DFT results

Compound  Space group  Case  Method  Remark  Result  experiment
Zn2V2CrO8  Cmce  -  PBE+U  -  formation energy -2.13 eV/atom  -
tetragonal In₂NP  No. 115  -  PET-OMAD-S (machine-learned potential)  -  elastic constant C44 40.78 GPa  -
normal spinel In₂MgO₄  -  pressurized to 10 GPa  HSE06@PBE  -  computed direct band gap 3.808 eV  -
rhombohedral Si₂TaTi  No. 166  (0001) biaxial strain, ε∥ = -3%, ε⊥ = 0  GGA-PBEsol  -  density of electronic states g(E) within roughly 0.2 eV on either side of the Fermi level 0.542 states/eV per atom; mean magnitude of the group velocity on the Fermi surface 4.275 10⁵ m/s; energy relative to the unstrained structure 29.56 meV atom⁻¹; average of the two in-plane principal stresses (tension taken as positive) -10.03 GPa  -
triclinic Sb₄SeTe₅  No. 1  +3% (100) biaxial strain  rev-vdW-DF2  -  computed energy gap 0.16 eV  -
orthorhombic O₂PbPd  No. 74  +1.5% [001] uniaxial strain  PET-OMat-S (machine-learned potential)  -  atomic volume 15.9 A^3/atom  unstrained O2PbPd (Imma): volume 15.05 Å³/atom (diffraction)
trigonal Pb₃Se₂Te  No. 164  +1.5% (0001) biaxial strain  r²SCAN  -  atomic volume 31.4 A^3/atom  -
monoclinic GeN₄SnZn₂  No. 7  +1.5% [001] uniaxial strain  GGA-PBE  doubtful: the differences between the cells may be largely numerical noise or rounding  hole effective mass (harmonic mean over directions) 0.267 mₑ  -
Ni3AgCu2Sn2  Pmm2  +2.4% biaxial strain in the (001) plane  GGA-PBE  -  computed energy gap 0.00 eV  -
NbTi2Al6  C222  -  GGA-PBEsol  -  computed energy gap 0.00 eV  -
hcp Cd  -  -  GGA-PBEsol  -  density of electronic states g(E) within roughly 0.2 eV on either side of the Fermi level 0.222 states/eV per atom  -
orthorhombic AsB₄P₂Sb  No. 25  -1% [001] uniaxial strain  GFN1-xTB (tight binding)  without LO-TO splitting  ω_max(Γ) 749 1/cm  -
monoclinic Nb₃O₈Ti  No. 12  -  rSCAN  -  density of electronic states g(E) within roughly 0.4 eV on either side of the Fermi level 0.423 states/eV per atom; spin polarization around the Fermi energy 39.25 %  -
trigonal AsClTi  No. 156  +1% (0001) biaxial strain  optB88-vdW  -  energy relative to the unstrained structure 1.570 meV atom⁻¹; average of the two in-plane principal stresses (tension taken as positive) 1.127 GPa  -
cristobalite-type BO₄P  No. 82  -  GGA-PBEsol  -  Hill-averaged shear modulus GH 59.34 GPa; aggregate Young's modulus Y (VRH) 131.7 GPa; elastic constant C11 144.6 GPa; elastic constant C12 -38.73 GPa; elastic constant C13 42.96 GPa  -
InSSbTe₂  -  2D slab, lattice parameters set to BiSbSTe₂ values  GGA-PBE  doubtful  E_vac − E_CBM 5.38 eV  -
tetragonal BiGaN₂  No. 123  -  PET-MAD-S 1.6 (machine-learned potential)  -  Hill-averaged shear modulus GH 84.96 GPa; aggregate Young's modulus Y (VRH) 216.1 GPa; elastic constant C11 268.5 GPa; elastic constant C12 94.28 GPa; elastic constant C13 105.3 GPa; elastic constant C33 273.5 GPa  -
tetragonal CCrHfN  No. 123  -  MACE-MPA-0 (machine-learned potential)  without LO-TO splitting  ω_max(Γ) 594 1/cm  -
trigonal Cu₄S₃Se  No. 156  -  MACE-MPA-0 (machine-learned potential)  -  Hill-averaged shear modulus GH 19.55 GPa; aggregate Young's modulus Y (VRH) 53.69 GPa; elastic constant C11 96.00 GPa; elastic constant C12 60.72 GPa; elastic constant C13 51.73 GPa; elastic constant C33 116.1 GPa  -
rhombohedral Si₃Sn  No. 146  -  HSE06@PBE  -  computed energy gap 0.79 eV  -
ilmenite-type O₃TiZn  -  -  LAK  doubtful: it includes the strain energy of another functional's geometry  ΔE (vs. C2/m phase) -94.33 meV atom⁻¹  -
rhombohedral Ru₃Ta  No. 166  -  GGA-PBE  -  formation energy -0.18 eV/atom  -
rhombohedral AlO₃Sc  No. 161  -  SevenNet-l3i5+D3(BJ) (machine-learned potential)  -  bulk modulus K 194 GPa  AlO3Sc (GdFeO3-type perovskite, Pnma): bulk modulus 218 GPa (isothermal, from high-pressure compression)
orthorhombic Bi₂O₆RuTi  No. 25  -  GGA-PBE  -  density of electronic states g(E) within roughly 0.2 eV on either side of the Fermi level 0.350 states/eV per atom  -